When ScBiCu2Se4 [No. 38] is calculated with ωB97X, the calculated energy gap is 5.2 eV. We ran rMS-RPBEl on Si [C2/m] (+3.6% biaxial strain in the (010) plane, other dimensions held) and found that its calculated energy gap is 1.0 eV. Measurements on unstrained Si (cubic, Fd-3m) find a band gap of 1.11 eV. We ran HSE06 on Rb2Li2ZrS4 [P2] (C222 order with 100% unlike pairs) and found that its calculated energy gap is 3.9 eV. We ran r2SCAN on Cd7STe6 [No. 160] ((0001) in-plane biaxial strain of +1%, no out-of-plane cell relaxation) and found that its calculated energy gap is 0.8 eV. When Pb4H6Cl10Si4 [No. 2] (-3.6% uniaxial strain parallel to [100]) is calculated with rVV10, the calculated energy gap is 1.8 eV. When MgCd2Cl6 [C2/m] (on the lattice of MgZn2Cl6) is calculated with HSE06, the calculated energy gap is 5.3 eV. We ran LDA on ZnMgO2 [No. 59] and found that its calculated energy gap is 2.4 eV. As measured, ZnMgO2 (alloy, P63mc) has a band gap of 4.5 eV (film). We ran HSE06 on WC-type niobium mononitride [No. 187] (+1.5% shear, axes [0001] and [11-20]) and found that its calculated energy gap is 0.0 eV. In experiments on unstrained NbN (Fm-3m), the band gap is 0 eV (a metal, no gap).